Calculated properties

L12 AuFe3 by PBEsol -> atomic volume 12.7 Å^3/atom
IrMo4Nb2Pt (Pm), uniaxial strain ε = +0.8% along [010] by PW91 -> DOS near EF (about ±0.2 eV) 1.177 states/eV per atom, elastic strain energy 1.276 meV atom⁻¹, uniaxial normal stress (compression negative) 3.107 GPa
Hf2MoO8Ti (P-42m) by PBE -> net spin moment 0.17 μ_B/atom
delta-CsI3Pb, +1.2% [001]/[010] shear strain by PBEsol -> mean nearest-neighbor separation 3.290 Å, shortest I nearest-neighbour distance 3.079 Å, maximum distance from I to its first-shell neighbors 3.337 Å
ordered In0.5Al0.5N (P3m1), under biaxial strain of +1% in the (0001) plane by AM05 (remark: doubtful) -> average ε∞ 6.513, long-wavelength index of refraction (isotropic average) 2.552
o-HfO2 (Pca2_1), biaxially strained by +1.5% in the (001) plane, cell otherwise fixed by PBE -> mh* (harmonic average over directions) 1.918 mₑ, elastic strain energy 6.735 meV atom⁻¹, average in-plane normal stress (+ tensile, − compressive) 6.375 GPa
O6PbSrTi2 (P4/mmm), under biaxial strain of -0.5% in the (001) plane by r2SCAN -> atomic volume 12.0 Å^3/atom
MnSb2Se4 (C2/m), spins ferromagnetic by LDA -> net spin moment 0.71 μ_B/atom
ordered Sn0.25Si0.75C (P-43m), biaxially strained by +1% in the (111) plane, cell otherwise fixed by PBE -> theoretical Eg (direct) 1.737 eV
BGaNiO4 (Pnma) by PBE+U -> theoretical gap between occupied and unoccupied bands at the sampled k-points (may overestimate the band gap, reported as 0 below 0.1 eV) 3.82 eV
WNiAl3 (I4mm), at 5 GPa by rev-vdW-DF2 -> atomic volume 13.6 Å^3/atom
HgPbSe2 (R3m) by rev-vdW-DF2 -> mh* (harmonic average over directions) 0.158 mₑ
NiSi2 (Fm-3m) by LDA -> minimum optical phonon frequency ω_min at the Γ point (imaginary modes negative) 312.4 1/cm
PtS4Se2Sn2 (P3m1) by HSE06 -> theoretical Eg (direct) 1.885 eV
MoTi (Cmmm), uniaxial strain ε = -1.6% along [010] by PBE -> minimum optical phonon frequency ω_min at the Γ point (imaginary modes negative) 164.8 1/cm
Te-I, +3.6% [0001] uniaxial strain, lateral dimensions fixed by rev-vdW-DF2 -> minimum optical phonon frequency ω_min at the Γ point (imaginary modes negative) 75.56 1/cm
Bi3SbTe6 (Cm), under biaxial strain of -2% in the (100) plane by GFN1-xTB (tight binding) -> atomic volume 29.8 Å^3/atom
CuFeSe2 (P-42m), under biaxial strain of +3% in the (001) plane by PBE -> net spin moment 0.00 μ_B/atom
NaAgBr2 (P4/mmm) by HSE06@PBE -> theoretical Eg (direct) 3.816 eV
PtS2Se2Sn (P2/m) by MACE-MPA-0+D3(BJ) (machine-learned potential) -> formation energy per atom -0.46 eV per atom
ReS5Se3Ti3 (P3m1), cell parameters taken from Mo3ReS5Se3 by optB88-vdW -> DOS near EF (about ±0.4 eV) 0.494 states/eV per atom, largest on-site spin moment 0.002 Bohr magnetons
O3-CoLiO2, uniaxial strain ε = +1% along [0001] by GW (G₀W₀@PBE) -> theoretical Eg (direct) 1.916 eV
PdNi7Si8 (Pm), -1% biaxial strain in the (010) plane by PBE -> length of lattice vector a 5.640 Å, cell parameter along the b axis 3.405 Å, lattice parameter c 10.43 Å, density 6.150 g cm⁻³, mean nearest-neighbor separation 2.301 Å, shortest Si nearest-neighbour distance 2.248 Å
Bi2Ge2Te5 (Cm) by PBE -> formation energy per atom -0.11 eV per atom; vs expt.: Bi2Ge2Te5 (P-3m1): formation enthalpy -0.2418 eV/atom (powder, 298 K, EMF of concentration cells)
ordered Sn0.125Si0.875C (Cm), under biaxial strain of +1% in the (001) plane by PBEsol -> CBM effective mass 0.29 mₑ
rocksalt NY by r2SCAN+rVV10 -> atomic volume 14.6 Å^3/atom; vs expt.: volume 14.65 Å³/atom (diffraction)
hcp Ni (P6_3/mmc), uniaxial strain ε = +0.8% along [1-100] by MACE-MPA-0 (machine-learned potential) -> minimum optical phonon frequency ω_min at the Γ point (imaginary modes negative) 134.3 1/cm
HfTaWC3 (C2/c) by PET-MAD-S 1.6 (machine-learned potential) (remark: without LO-TO splitting) -> ω_max(Γ) 678 1/cm
Mn2NiS2Se (P3m1), under biaxial strain of +2% in the (11-20) plane by PET-OMat-S (machine-learned potential) -> elastic strain energy 4.667 meV atom⁻¹, average in-plane normal stress (+ tensile, − compressive) 2.392 GPa
MoReS2Se2 (P-6m2), uniaxial strain ε = -1.5% along [11-20] by rev-vdW-DF2 -> theoretical energy band gap 0.00 eV
Al3GePd3Pt (R3), under biaxial strain of +1.6% in the (0001) plane by PBEsol -> out-of-plane strain ε⊥ for the (0001) orientation -1.370 %
cubic BiLi3, uniaxial strain ε = -0.75% along [111] by r2SCAN -> theoretical Eg (direct) 1.571 eV